[r2SCAN+rVV10] brucite-type cadmium hydroxide: bulk modulus = 56 GPa [expt.: bulk modulus = 37.6 GPa (powder, 300 K, X-ray diffraction in a diamond anvil cell)]
[r2SCAN+rVV10] Cl6 Pb1 Rb2 Sn1 (P21/c, no. 14), 119Sn Mössbauer spectrum: isomer shift against CaSnO3 or SnO2 (Sn) = 4.31 mm/s, quadrupole splitting (Sn) = -0.09 mm/s, field gradient Vzz (Sn) = 1.02 ×10²¹ V/m², field gradient's asymmetry (Sn) = 0.75
[r2SCAN+rVV10] B2 Ba1 O6 Pb2 (P-3, no. 147): volume = 18.0 Å³/atom
[r²SCAN] VPt12Ga3 (P4/mmm): magnetic moment = 0.00 μB/atom
[r²SCAN] Ga1 Pd3 Sn4 Sr2 (P-4m2, no. 115): plasma frequency = 4.77 eV, rms Fermi velocity = 7.16 ×10⁵ m/s, resistivity times mean free path = 15.9 ×10⁻¹⁶ Ω m², lowest plasma frequency = 3.28 eV, highest plasma frequency = 5.36 eV, resistivity times mean free path along best axis = 12.8 ×10⁻¹⁶ Ω m²
[r²SCAN] Ga1 La1 Ni1 P1 Rh1 (P4/nmm, no. 129): plasma frequency = 3.72 eV, rms Fermi velocity = 3.93 ×10⁵ m/s, resistivity times mean free path = 15.2 ×10⁻¹⁶ Ω m², lowest plasma frequency = 3.08 eV, highest plasma frequency = 4.00 eV, resistivity times mean free path along best axis = 13.0 ×10⁻¹⁶ Ω m²
[r2SCAN+rVV10] Cu2 Te3 Zr1 (P21/m, no. 11): states at Fermi level with spin-orbit coupling = 0.05 per eV per atom
[r²SCAN] Rh1 Ti1 Zn6 (P-6m2, no. 187): interband ε2 (0.5 eV) = 37, interband ε2 (0.75 eV) = 43, interband ε2 (1 eV) = 35, interband ε2 (1.25 eV) = 28, interband ε2 (1.5 eV) = 19, interband ε2 (2 eV) = 21
[r²SCAN] Ag1 Cu2 Sb1 Se4 (I-42m, no. 121): interband ε2 (0.5 eV) = 11, interband ε2 (0.75 eV) = 22, interband ε2 (1 eV) = 16, interband ε2 (1.25 eV) = 7.8, interband ε2 (1.5 eV) = 6.0, interband ε2 (2 eV) = 6.0
[HSE06] weberite-type Na2NiAlF7: computed band gap = 6.55 eV
[r2SCAN+rVV10] Cs2 O3 Po1 (P-3, no. 147): nearest neighbours (Po–O) = 1.97 Å, nearest neighbours (Cs–O) = 3.01 Å
[r²SCAN] Pt5 Pu1 (F-43m, no. 216): reflectance (450 nm) = 59 %, reflectance (550 nm) = 61 %, reflectance (633 nm) = 62 %, reflectance (650 nm) = 63 %